monoclinic O8Si3Sn (C2/m, #12) / DFT (PBE) / a-axis lattice constant: 8.666 Å / b: 5.712 Å / c-axis lattice parameter: 4.399 Å
tetragonal InN4Sc3 (I4/mmm, #139), neutral N vacancy defect (next to 1 In and 5 Sc), 40-atom host supercell / DFT (r2SCAN) / mean radial shift ⟨Δr⟩ of the defect's first neighbours (negative if inward): 0.056 Å / largest atomic shift in the host crystal: 0.317 Å
BiSbSe2Te (R3m), sheet, 1 layer / r²SCAN+D3(BJ) / E_vac − E_CBM: 4.60 eV
bct carbon (I4/mmm, #139) / DFT-LDA / a-axis lattice constant: 4.324 Å / c-axis lattice parameter: 2.481 Å
orthorhombic Al18Ta4TiW (Cmmm, #65), neutral Ta vacancy defect (site 2 of 2), 48-atom host supercell / DFT (r2SCAN) / electronic density of states near the Fermi level (within about 0.4 eV): 0.208 states/eV per atom
NaCl-type lanthanum monoxide / DFT (PBE) / electronic density of states near the Fermi level (within about 0.4 eV): 0.461 states/eV per atom
PaIr3 (P4/mmm), Ag substituting for Ir (site 2 of 2), under +2.4% of biaxial strain in the (001) plane, 1 in 24 / DFT (r2SCAN) (remark: doubtful) / energy of substitution: 1.39 eV
trigonal AlAs4Ga3 (P3m1, #156) / DFT (PBEsol) / cell volume per atom: 23.0 Å³ per atom
α-gallium nitride / DFT (PBE) / cell volume per atom: 11.8 Å³ per atom [measured: volume = 11.52 Å³/atom (diffraction)]
tetragonal O2PtZn (P4/nmm, #129), atomically thin sheet, 2L / rev-vdW-DF2 / valence band maximum below the vacuum level: 5.91 eV
tetragonal CaGeHNi (P4/nmm, #129), (100) surface plane, 3.9 Å thick / MS2 (remark: doubtful: it includes the strain energy of another functional's geometry) / surface formation energy: 1.06 J/m^2
monoclinic MoSe2Te2Zr (Pm, #6), neutral Se on the Te site (3-fold site), 24-atom simulation cell, with respect to the elemental phases / PET-MAD-S 1.6 (machine-learned potential) (remark: doubtful: it includes the strain energy of another functional's geometry) / formation energy: -0.63 eV
CuPt-ordered AsGa2P, (11-20) surface plane, 8.0 Å thick / RPBE (remark: doubtful: it includes the strain energy of another functional's geometry) / surface formation energy: 0.53 J/m^2
CaCuO2 (P4/mmm), Sr substituting for Ca, 1 in 8 / DFT (PBE) / electronic density of states near the Fermi level (within about 0.4 eV): 0.193 states/eV per atom
trigonal HgPbTe2 (P3m1, #156), atomically thin sheet, 3L / r²SCAN+D3(BJ) / cleavage energy: 0.28 J/m^2
zinc-blende silicon carbide, (110) surface plane, 9.2-Å-thick slab passivated with hydrogen / HSE06@PBE / E_vac − E_CBM: 2.69 eV